Task: estimate the r²SCAN+U result for Ba2MnTcO6 [P-6m2].
Answer: density 6.54 g/cm³ and energy above competing phases 13 meV/atom

Task: estimate the DFT (r2SCAN) result for half-Heusler TiPtSn.
Answer: volume 19.8 Å³ per atom
Experimentally, it has a volume of 19.48 Å³/atom (diffraction).

Q: What does DFT (r2SCAN) give for Ba₅Nb₂O₉(O₂) [C2]?
A: The bulk modulus is 75 GPa.

Task: estimate the DFT (PBE) result for UScCoIr₅ [P4/mmm].
Answer: calculated band gap 0.00 eV